Calculations on KRbFBr (Pmmm) (at 3 GPa) with GGA-PBEsol yield a volume of 23.7 Å³ per atom.
Calculations on cubic intermetallic VGa3 (Pm-3n) (at 20 GPa) with MACE-MPA-0 (machine-learned potential) (remark: not the ground state) yield a volume of 13.5 Å³ per atom.
With GGA-PBEsol, we obtain for orthorhombic intermetallic Hf4Ga3Al (Pmmm) a volume of 17.9 Å³ per atom.
Calculations on monoclinic tin platinum sulfide SnPtS4 (C2/m) (+3% biaxial strain in the (001) plane) with PET-MAD-S 1.6+D3(BJ) (machine-learned potential) yield a volume of 21.9 Å³ per atom.
Calculations on Chevrel-phase NaMo6Se8 (+3% biaxial strain in the (10-10) plane) with GGA-PBEsol yield a volume of 20.8 Å³ per atom. In the lab, unstrained NaMo6Se8 (R-3) shows a volume of 20.66 Å³/atom (300 K, diffraction).
With r2SCAN+D3(BJ), we obtain for Ca5Ge3H (I4/mcm) a volume of 23.5 Å³ per atom.
Calculations on trigonal InGa3As2Sb2 (P3m1) (+0.8% biaxial strain in the (0001) plane) with PET-MAD-S 1.6 (machine-learned potential) yield a volume of 27.6 Å³ per atom.
With PBE+D3(BJ), we obtain for monoclinic molybdenum rhenium sulfide Mo2ReS6 (Cm) (-3% biaxial strain in the (001) plane) a volume of 16.3 Å³ per atom.
Calculations on tetragonal scandium tantalum oxide ScTaO4 (P-4m2) with optB88-vdW yield a volume of 10.6 Å³ per atom.
With GFN1-xTB (tight binding), we obtain for wurtzite AlAs (+1.5% uniaxial strain along [1-100]) a volume of 21.8 Å³ per atom. Experiment gives unstrained AlAs (F-43m) a volume of 22.67 Å³/atom (diffraction).
With GGA-PBE, we obtain for rhombohedral Mn5Al2B2C (R-3m) a volume of 10.8 Å³ per atom.
Calculations on hexagonal intermetallic ScHf3 (P63/mmc) with GGA-PBE yield a volume of 22.6 Å³ per atom.
With GGA-PBEsol, we obtain for tetragonal ErNi2B2C (I4/mmm) a volume of 10.5 Å³ per atom.
Calculations on cubic intermetallic W6GaAl (Pm-3) (-1.2% uniaxial strain along [110]) with PET-MAD-S 1.6 (machine-learned potential) yield a volume of 15.3 Å³ per atom.
With SCAN, we obtain for cubic perovskite CsHgF3 (Pm-3m) a volume of 19.2 Å³ per atom. Experiment gives it a volume of 19.09 Å³/atom (diffraction).
Calculations on monoclinic Ga3Al3N5As (Cm) (-1% biaxial strain in the (010) plane) with GGA-PBE yield a volume of 12.7 Å³ per atom.
With PET-OMAD-S (machine-learned potential), we obtain for monoclinic Ge2Bi2STe4 (Cm) a volume of 29.9 Å³ per atom.
Calculations on orthorhombic In4PAs2Sb (Aem2) with PET-OMat-S+D3(BJ) (machine-learned potential) yield a volume of 29.3 Å³ per atom.
Calculations on In2GaAlN4 (Pm) with GGA-PBEsol yield a volume of 13.1 Å³ per atom.
With GGA-PBEsol, we obtain for orthorhombic CdHgSSe (Pmm2) a volume of 26.8 Å³ per atom.
Calculations on trigonal Ga2AsSb (P3m1) with PET-OMat-S (machine-learned potential) yield a volume of 26.9 Å³ per atom.
Calculations on hexagonal intermetallic SrScCu10 (P6/mmm) (at 4 GPa) with GGA-PBE yield a volume of 14.6 Å³ per atom.
Calculations on cubic Ag2O (Pn-3m) with PBE+U yield a volume of 18.6 Å³ per atom. When it is measured, the volume is 17.50 Å³/atom (diffraction).
With PET-OMat-S (machine-learned potential), we obtain for cubic BaTiO3 (-1.6% biaxial strain in the (001) plane) a volume of 12.9 Å³ per atom. In the lab, unstrained BaTiO3 (Pm-3m) shows a volume of 12.89 Å³/atom (diffraction).
Calculations on hcp Cu (P63/mmc) with GGA-PBEsol yield a volume of 11.2 Å³ per atom. Experimentally, Cu (Fm-3m) has a volume of 11.79 Å³/atom (293 K, diffraction).
With GGA-PBEsol, we obtain for trigonal aluminum gallium nitride AlGa3N4 (P3m1) (-0.75% uniaxial strain along [11-20]) a volume of 11.1 Å³ per atom.
Calculations on t-HfO2 (-1.6% biaxial strain in the (001) plane) with GGA-PBE yield a volume of 11.0 Å³ per atom. In the lab, unstrained HfO2 (P21/c) shows a volume of 11.53 Å³/atom (diffraction).
With r²SCAN, we obtain for Ni (Im-3m) a volume of 10.6 Å³ per atom. In the lab, Ni (Fm-3m) shows a volume of 10.94 Å³/atom (293 K, diffraction).
Calculations on rhombohedral cadmium tin oxide CdSnO3 (R32) (-1.5% biaxial strain in the (0001) plane) with PBE+D3(BJ) yield a volume of 13.2 Å³ per atom.
With GGA-PBEsol, we obtain for monoclinic Mg4SSe3 (Pm) a volume of 25.2 Å³ per atom.
With GGA-PBEsol, we obtain for tetragonal barium calcium niobium oxide BaCaNb2O6 (P4/mmm) (-4.5% biaxial strain in the (001) plane) a volume of 12.2 Å³ per atom.
Calculations on vacancy-ordered double perovskite Rb2PtCl6 with PET-OMat-S (machine-learned potential) yield a volume of 29.8 Å³ per atom. Experimentally, Rb2PtCl6 (Fm-3m) has a volume of 26.81 Å³/atom (diffraction).